Within HSE06, Y2CaF8 (P4/mmm) is found to have a calculated smallest direct gap of 9.23 eV and a calculated energy gap including spin-orbit interaction of 9.24 eV.
Within GW (G0W0 from r2SCAN), Nb2SnO6 (R3m) is found to have a calculated smallest direct gap of 3.70 eV, a spectral weight of the quasiparticle peak at the VBM of 0.77, a quasiparticle weight at the conduction band minimum of 0.78, a calculated energy gap including spin-orbit interaction of 3.68 eV and a calculated E_g^dir (with SOC) of 3.68 eV. Experimentally, Nb2SnO6 (C2/c) has an optical gap of 2.33 eV (roughly, with about 2.45 eV in most powders from a flux, at an unstated temperature, by diffuse reflectance).
BaNb3O7N (Cm) was studied in HSE06, where its calculated smallest direct gap equals 2.52 eV and its calculated energy gap including spin-orbit interaction equals 2.52 eV.
PmAgCs2Cl6 (Fm-3m) was studied in HSE06 (remark: 4f levels left out), where its calculated smallest direct gap equals 5.38 eV.
Fr2Mn3Cl8 (C2/m) was studied in HSE06, where its calculated smallest direct gap equals 4.67 eV and its calculated energy gap including spin-orbit interaction equals 4.57 eV.
Within HSE06, K2Pb2Se2S (C2/m) is found to have a calculated smallest direct gap of 1.59 eV, a calculated energy gap including spin-orbit interaction of 0.96 eV and a calculated E_g^dir (with SOC) of 1.30 eV.
Within HSE06, Ni2P5O16 (P2/c) is found to have a calculated smallest direct gap of 0.30 eV.
TbSmTl2S4 (P2/m) was studied in r2SCAN+rVV10 (remark: 4f levels left out), where its calculated smallest direct gap equals 1.84 eV, its calculated energy gap including spin-orbit interaction equals 1.70 eV and its calculated E_g^dir (with SOC) equals 1.83 eV.
Ba2MnAs2O8 (P21/c) was studied in HSE06, where its calculated smallest direct gap equals 4.07 eV.
Within r2SCAN+rVV10, Zn3PBr2Cl (Pm) is found to have a calculated smallest direct gap of 2.22 eV.
Within HSE06, CsCu2IBrCl (P21/m) is found to have a calculated smallest direct gap of 3.43 eV, a calculated energy gap including spin-orbit interaction of 3.36 eV and a calculated E_g^dir (with SOC) of 3.36 eV.
OsZnCa2O6 (P21/c) was studied in HSE06, where its calculated smallest direct gap equals 1.07 eV.
Within r2SCAN, K3HgF6 (P21/c) is found to have a calculated smallest direct gap of 0.37 eV and a calculated energy gap including spin-orbit interaction of 0.33 eV.
Mn8O21 (P-1) was studied in HSE06, where its calculated smallest direct gap equals 1.53 eV.
Rb3Np3VS8 (R-3m) was studied in HSE06, where its calculated smallest direct gap equals 1.23 eV.
Within GW (G0W0 from r2SCAN), Ba2BiScO6 (Fm-3m) is found to have a calculated smallest direct gap of 3.83 eV, a spectral weight of the quasiparticle peak at the VBM of 0.75, a quasiparticle weight at the conduction band minimum of 0.80, a calculated energy gap including spin-orbit interaction of 3.86 eV and a calculated E_g^dir (with SOC) of 3.86 eV.